{"formula": "anatase-type SnO2", "sg": "I41/amd", "xc": "MACE-MPA-0 (machine-learned potential)", "energy per atom referenced to the Fddd structure [meV atom⁻¹]": -315.9}
{"formula": "orthorhombic silicon(IV) selenide", "xc": "PET-OMat-S (machine-learned potential)", "remark": "doubtful: it includes the strain energy of another functional's geometry", "enthalpy of formation [eV/atom]": -0.4, "measured": "formation enthalpy -180 kJ/mol, or -0.61 eV/atom (298 K, thermochemical tables)"}
{"formula": "AgF2", "case": "sheet", "xc": "DFT-PBEsol", "DOS near E_F (about ±0.4 eV) [states/eV per atom]": 0.656}
{"formula": "KNdTe2", "sg": "R-3m", "xc": "DFT-PBEsol", "lattice constant a [Å]": 4.545, "lattice constant c [Å]": 24.25, "mass per unit volume [g/cc]": 5.037, "mean nearest-neighbor separation [Å]": 3.230, "measured": "a = 4.578 Å (single crystal, single-crystal X-ray diffraction)"}
{"formula": "LiF", "sg": "Fm-3m", "case": "+1.6% uniaxial strain along [001]", "xc": "GW (G0W0@LDA)", "calculated min. direct gap [eV]": 13.96, "measured": "unstrained LiF (Fm-3m): band gap 13.6 eV (direct, at zone centre)"}
{"formula": "TiTa", "sg": "Cmmm", "xc": "DFT (LDA)", "DOS near E_F (about ±0.2 eV) [states/eV per atom]": 1.716, "mean magnitude of the group velocity on the Fermi surface [10⁵ m/s]": 3.708}
{"formula": "ordered In0.5Ga0.5As0.25Sb0.75", "sg": "Cm", "case": "+0.5% biaxial strain in the (001) plane", "xc": "DFT-PBEsol", "strain energy [meV atom⁻¹]": 0.380, "mean in-plane stress (negative in compression) [GPa]": 0.413}
{"formula": "ordered In0.5Ga0.5P0.5As0.5", "sg": "Pmm2", "case": "+0.5% biaxial strain in the (100) plane", "xc": "PET-MAD-S 1.6+D3(BJ) (machine-learned potential)", "frequency of the lowest Γ-point optical mode (negative values denote imaginary frequencies) [1/cm]": 74.39}
{"formula": "K2CaH2Br2", "sg": "P4/mmm", "xc": "r2SCAN+D3(BJ)", "m_e* [m_e]": 0.82}
{"formula": "anti-K2NiF4-type Ba4As2O", "xc": "DFT-PBEsol", "c33 [GPa]": 77.46, "c44 [GPa]": 17.25}
{"formula": "ordered Cd0.75Zn0.25Se", "sg": "P-43m", "xc": "PET-OMat-S (machine-learned potential)", "frequency of the lowest Γ-point optical mode (negative values denote imaginary frequencies) [1/cm]": 43.22}
{"formula": "α-manganese(II) telluride", "case": "spins ferromagnetic", "xc": "DFT-PBEsol", "enthalpy of formation [eV/atom]": 0.0, "measured": "MnTe (P63/mmc): formation enthalpy -26.6 kcal/mol (298 K, calorimetry)"}